{"formula": "CrBi4Te7", "sg": "C2/m", "case": "+1.6% biaxial strain in the (010) plane", "xc": "HSE06", "computed band gap [eV]": 0.00}
{"formula": "RbFeO6I", "sg": "P312", "case": "at 5 GPa", "xc": "r2SCAN", "maximum local spin moment [μB]": 1.790}
{"formula": "chalcopyrite AgInSe2", "case": "(110) in-plane biaxial strain of -0.5%", "measured": "unstrained AgInSe2 (I-42d): volume 27.00 Å³/atom (diffraction)", "xc": "OFR2", "mean atomic volume [Å^3/atom]": 27.3}
{"formula": "CoNiP", "sg": "P4/nmm, tetragonal", "case": "(100) in-plane biaxial strain of -3%", "xc": "r2SCAN", "remark": "doubtful: the average over energy may be far from the value at the Fermi level itself, and can even change the other way", "electronic density of states near the Fermi level (within about 0.2 eV) [states/eV per atom]": 0.161}
{"formula": "CdZn5Se4Te2", "sg": "P31m, trigonal", "case": "(0001) in-plane biaxial strain of +0.8%", "xc": "PBEsol0", "computed minimum direct band gap [eV]": 2.314}
{"formula": "ZnNbF6", "sg": "Fm-3m, cubic", "xc": "vdW-DF-C09", "ΔH_f [eV atom⁻¹]": -2.92}
{"formula": "MnPtCo4", "sg": "Cmmm", "xc": "PET-OMat-S (machine-learned potential)", "remark": "without LO-TO splitting", "highest optical phonon frequency at Γ [cm-1]": 264}
{"formula": "SrZrP2O8", "sg": "P-3m1, trigonal", "xc": "LDA+U", "m_e* [m0]": 0.73}